At the HSE06 hybrid DFT level, Zn8Sc3Ti10Ta3O40 (Pm) shows a calculated Eg of 4.21 eV.

At the r²SCAN+rVV10 level, BaGa2Te4 (P422) shows a calculated Eg of 0.80 eV.

When GaAlO3 (alloy, R-3c) is measured, the band gap is 6.45 eV (film, XPS energy-loss onset). At the HSE06 hybrid DFT level, GaAlO3 (#33) shows a calculated Eg of 5.47 eV.

At the r2SCAN meta-GGA level, BaZr4N6 (#15) shows a calculated Eg of 1.97 eV.